First-principles data

At the PET-OMat-S+D3(BJ) (machine-learned potential) level, Sr6ZrO8 in Fm-3m (remark: without LO-TO splitting) shows an ω_max(Γ) of 551 1/cm.
At the SevenNet-l3i5 (machine-learned potential) level, strontium aluminum silicide (SrAlSi2) in No. 164 (remark: without LO-TO splitting) shows an ω_max(Γ) of 312 1/cm.
According to r2SCAN meta-GGA, Ca3MgPBiI2 in Pm (remark: without LO-TO splitting) has an ω_max(Γ) of 283 1/cm.
According to r2SCAN meta-GGA, Cu2Ge in Fm-3m (remark: without LO-TO splitting) has an ω_max(Γ) of 226 1/cm.
At the r2SCAN meta-GGA level, Ga5BSb6 in No. 25 (remark: without LO-TO splitting) shows an ω_max(Γ) of 518 1/cm.
At the r2SCAN+D3(BJ) level, Zn2SiGeSe6 in No. 146 (remark: without LO-TO splitting) shows an ω_max(Γ) of 361 1/cm.
At the HSE06 hybrid DFT level, ZnHfO3 in R3c (remark: without LO-TO splitting) shows an ω_max(Γ) of 763 1/cm.
At the HSE06 hybrid DFT level, copper silver tin antimonide (Cu2Ag2SnSb) in No. 99 (remark: without LO-TO splitting) shows an ω_max(Γ) of 177 1/cm.
At the PET-OMat-S (machine-learned potential) level, Mg4AuTl in I422 (remark: without LO-TO splitting) shows an ω_max(Γ) of 246 1/cm.
At the GAM level, Cu2ZnSnSe4 in I-42m (-2.4% uniaxial strain along [110]) (remark: without LO-TO splitting) shows an ω_max(Γ) of 209 1/cm. Measurements on unstrained Cu2ZnSnSe4 (I-4) find a highest zone-centre phonon of 236 cm⁻¹ (powder, Raman).
At the HSE06 hybrid DFT level, Au5Pt3 intermetallic in No. 123 (remark: without LO-TO splitting) shows an ω_max(Γ) of 165 1/cm.
According to HSE06 hybrid DFT, Ir2RhNi intermetallic in No. 119 (remark: without LO-TO splitting) has an ω_max(Γ) of 252 1/cm.
At the SevenNet-0 (machine-learned potential) level, CoSnSi in P21/m (remark: without LO-TO splitting) shows an ω_max(Γ) of 412 1/cm.
At the HSE06 hybrid DFT level, barium zirconium arsenide (BaZr2As2) in No. 139 (remark: without LO-TO splitting) shows an ω_max(Γ) of 263 1/cm.
According to MACE-MPA-0 (machine-learned potential), magnesium scandium carbide (Mg2Sc6C) in No. 225 (remark: without LO-TO splitting) has an ω_max(Γ) of 399 1/cm.
According to SevenNet-0+D3(BJ) (machine-learned potential), potassium silver tin fluoride (KAgSnF6) in No. 149 (remark: without LO-TO splitting) has an ω_max(Γ) of 515 1/cm.